Calculations on the Ca-Au-Cu compound Ca4AuCu (space group I422, No. 97) (under biaxial strain of -2% in the (001) plane) with r²SCAN yield a lowest q = 0 optical phonon frequency ν_opt (minus sign if imaginary) of -32.16 1/cm.
Calculations on the Y-Au-Zn compound Y4AuZn (space group P4/mmm, No. 123) with SevenNet-0 (machine-learned potential) yield a lowest q = 0 optical phonon frequency ν_opt (minus sign if imaginary) of 35.82 1/cm.
With GGA-PBEsol, we obtain for Ta5NbN6 (space group Imm2) a lowest q = 0 optical phonon frequency ν_opt (minus sign if imaginary) of 150.1 1/cm, a total EPC strength λ of 0.117 and an electron MFP at 300 K of 31.86 nm.
With r²SCAN, we obtain for B2NAs (space group P-4m2, No. 115) (ε_[001] = +0.8%, uniaxial) a lowest q = 0 optical phonon frequency ν_opt (minus sign if imaginary) of 326.6 1/cm.
Calculations on potassium sodium silver fluoride (K2NaAgF6) (space group Fm-3m, No. 225) (in the K2NaCuF6 lattice) with SevenNet-0 (machine-learned potential) yield a lowest q = 0 optical phonon frequency ν_opt (minus sign if imaginary) of -82.83 1/cm.
With optPBE-vdW, we obtain for the Mg-Pt-Cu-Sn compound MgPtCuSn (space group F-43m, No. 216) a lowest q = 0 optical phonon frequency ν_opt (minus sign if imaginary) of 71.98 1/cm.
Calculations on ordered Mg0.2Cd0.4Zn0.4O (space group R3m, No. 160) (ε_biax = +2% in the (10-10) plane, all other strains zero) with r²SCAN yield a lowest q = 0 optical phonon frequency ν_opt (minus sign if imaginary) of 38.42 1/cm.
Calculations on the La-Lu-Sc-Cd compound LaLuScCd3 (space group I4/mmm, No. 139) with r²SCAN yield a lowest q = 0 optical phonon frequency ν_opt (minus sign if imaginary) of 34.65 1/cm.
With r²SCAN, we obtain for CuGa3Sb2Te2 (space group P-4m2, No. 115) a lowest q = 0 optical phonon frequency ν_opt (minus sign if imaginary) of 48.62 1/cm, a directionally averaged lattice thermal conductivity κ_L at 300 K of 15.74 W/mK, a κ_L (⊥ c, 300 K) of 16.87 W/mK and a Tr(κ_L)/3 at 300 K with zero isotopic mass variance of 16.12 W/mK.
Calculations on Na2NiO2 (space group P-3m1) with GGA-PBEsol yield a lowest q = 0 optical phonon frequency ν_opt (minus sign if imaginary) of 118.4 1/cm.
With PET-OMat-S (machine-learned potential), we obtain for CaPr2S3 (space group P-3m1) a lowest q = 0 optical phonon frequency ν_opt (minus sign if imaginary) of 92.43 1/cm.
With PET-MAD-S 1.6 (machine-learned potential), we obtain for LaHS2 (space group P21/m, No. 11) (ε_[100] = -2%, uniaxial) a lowest q = 0 optical phonon frequency ν_opt (minus sign if imaginary) of 50.39 1/cm.
Calculations on 1T-tantalum diselenide with rev-vdW-DF2 yield a lowest q = 0 optical phonon frequency ν_opt (minus sign if imaginary) of 150.0 1/cm.
With r²SCAN, we obtain for ordered Mg0.2Cd0.2Zn0.6S (space group R3m, No. 160) a lowest q = 0 optical phonon frequency ν_opt (minus sign if imaginary) of 36.06 1/cm, a mean electronic dielectric constant ε_∞ of 5.079, a directionally averaged long-wavelength refractive index of 2.254 and a Δn (n_e − n_o) of 0.002.
Calculations on half-Heusler HfPtGe (under 15 GPa) with r²SCAN yield a lowest q = 0 optical phonon frequency ν_opt (minus sign if imaginary) of 198.7 1/cm, a directionally averaged lattice thermal conductivity κ_L at 300 K of 27.65 W/mK and a Tr(κ_L)/3 at 300 K with zero isotopic mass variance of 28.46 W/mK.
Calculations on C40 chromium disilicide (space group P6222, No. 180) with r²SCAN yield a lowest q = 0 optical phonon frequency ν_opt (minus sign if imaginary) of 210.6 1/cm, a directionally averaged lattice thermal conductivity κ_L at 300 K of 27.62 W/mK, a κ_L (⊥ c, 300 K) of 24.59 W/mK, a c-axis phonon thermal conductivity κ_ph at T = 300 K of 33.70 W/mK and a Tr(κ_L)/3 at 300 K with zero isotopic mass variance of 29.45 W/mK. Experimentally, it has a thermal conductivity of 10.6 W/(m K) (293 K), a thermal conductivity of 10.5 W/(m K) (single crystal, in the basal plane, 300 K, less the electrons' part) and a thermal conductivity of 14.5 W/(m K) (single crystal, along c, 300 K, less the electrons' part).
Calculations on ordered Mg0.5Zn0.5In2O4 (space group R3m, No. 160) with GGA-PBEsol yield a lowest q = 0 optical phonon frequency ν_opt (minus sign if imaginary) of 89.16 1/cm.
With HSE, we obtain for SnZnS2 (space group P3m1) a lowest q = 0 optical phonon frequency ν_opt (minus sign if imaginary) of 54.07 1/cm.
With r²SCAN, we obtain for Hg2Zn3S2Te3 (space group R3m) (-0.5% biaxial strain in the (10-10) plane) a lowest q = 0 optical phonon frequency ν_opt (minus sign if imaginary) of 18.18 1/cm.
Calculations on magnesium copper nitride (MgCuN) (space group P42/mmc, No. 131) with GGA-PBEsol yield a lowest q = 0 optical phonon frequency ν_opt (minus sign if imaginary) of -57.24 1/cm.
With r²SCAN, we obtain for manganese orthostannate (Mn2SnO4) (space group Cmmm, No. 65) a lowest q = 0 optical phonon frequency ν_opt (minus sign if imaginary) of 23.27 1/cm.
Calculations on the Ti-Cu-Al compound TiCuAl2 (space group P4/mmm, No. 123) with r²SCAN yield a lowest q = 0 optical phonon frequency ν_opt (minus sign if imaginary) of 166.2 1/cm.
With PET-OMAD-S (machine-learned potential), we obtain for BaAg2Se2 (space group P-3m1) (on the lattice of SrAg2Se2) a lowest q = 0 optical phonon frequency ν_opt (minus sign if imaginary) of 50.31 1/cm.
With MACE-MPA-0 (machine-learned potential), we obtain for the Ti-Ir-Ni-Al compound Ti3Ir2NiAl3 (space group P-62m, No. 189) a lowest q = 0 optical phonon frequency ν_opt (minus sign if imaginary) of 67.60 1/cm.